Computed values

crystal	space group	functional	result	measured
MgInCl3	Pm-3m	r²SCAN+rVV10	ΔE_f -1.72 eV atom⁻¹	-
KSCN	Ima2	DFT (PBEsol)	V/N 21.7 Å3/atom	KSCN (Pbcm): volume 20.93 Å³/atom (diffraction)